{"formula": "intermetallic Co2Pd6Cu", "sg": "Fmmm", "xc": "r²SCAN", "V_zz at the Co nucleus [×10²¹ V/m²]": -2.95, "EFG asymmetry parameter η at the Co site": 0.25, "absolute value of eQV_zz/h at the cobalt nucleus [MHz]": 30.0, "frequency of the uppermost Co NQR line [MHz]": 6.38, "V_zz at the Cu nucleus [×10²¹ V/m²]": 1.11, "EFG asymmetry parameter η at the Cu site": 0.74}
{"formula": "GaZrF5", "sg": "P21/c", "xc": "r²SCAN", "shear modulus μ [GPa]": 23.7, "modulus of elasticity in tension [GPa]": 60.2, "Poisson's ratio ν": 0.27, "calculated density [g/cm^3]": 4.25, "bulk modulus B [GPa]": 31.7, "universal anisotropy index A^U": 4.8}
{"formula": "perovskite CrMn2O6Sb", "lab value": "ordered moment 4.8 μB (for Mn, 2 K, neutron powder diffraction)", "xc": "r2SCAN+U", "maximum spin moment within an atomic sphere [μB]": 4.21, "ΔE (lowest non-altermagnetic order minus lowest altermagnetic order) [meV per magnetic atom]": -2.6}
{"formula": "In2MnS2Se2", "sg": "C2", "xc": "r2SCAN+rVV10", "bulk modulus [GPa]": 35}